Calculated properties

We ran SevenNet-l3i5 (machine-learned potential) on CdCu2SiO4 (C2/m) (remark: without LO-TO splitting) and found that its highest zone-center phonon is 736 cm-1. When zinc-blende beryllium selenide (F-43m) (+4.5% shear deformation between [001] and [110]) is calculated with r²SCAN (remark: without LO-TO splitting), the highest zone-center phonon is 511 cm-1. As measured, BeSe (F-43m) has a highest zone-centre phonon of 501 cm⁻¹ (film, Raman scattering).